Crystal	Space group	Case	Functional	Remark	Result	expt.
ordered Cs₀.₂₅Rb₀.₂₅K₀.₅I	P2/m, monoclinic	-	GGA-PBEsol	-	transverse speed of sound in a polycrystal 1.236 km/s; elastic Debye temperature 113.4 K	-
K6AgAuO2	P-6m2	-	GGA-PBEsol	doubtful	hole mass (harmonic mean over directions) 3.370 m_e	-
HfRhIrSn	F-43m, cubic	-	HISS	-	density of states within about 0.2 eV of the Fermi level 0.563 states/eV per atom; mean Fermi velocity 5.027 10⁵ m/s	-
Y2SH4	R-3m	-	PET-OMat-S+D3(BJ) (machine-learned potential)	-	lowest optical phonon at the zone centre (negative if imaginary) 115.7 cm⁻¹	-
Cs₂LiInCl₆	P-3m1, trigonal	+1.5% strain applied along the [1-100] axis	r²SCAN	-	volume 29.3 Å³/atom	unstrained Cs2LiInCl6 (R-3m): volume = 28.02 Å³/atom (diffraction)
ordered Cd₀.₈Hg₀.₂S	R3m, rhombohedral	-	PET-OMat-S (machine-learned potential)	without LO-TO splitting	highest zone-center phonon frequency 280 cm-1	-
ordered InGaS₂.₅Se₀.₅	C2, monoclinic	-4.5% strain applied along the [100] axis	r²SCAN	without LO-TO splitting	highest zone-center phonon frequency 368 cm-1	-
Ta3NbCo4Ge4	P-43m	-0.5% uniaxial strain along [110]	GGA-PBEsol	-	volume 14.9 Å³/atom	-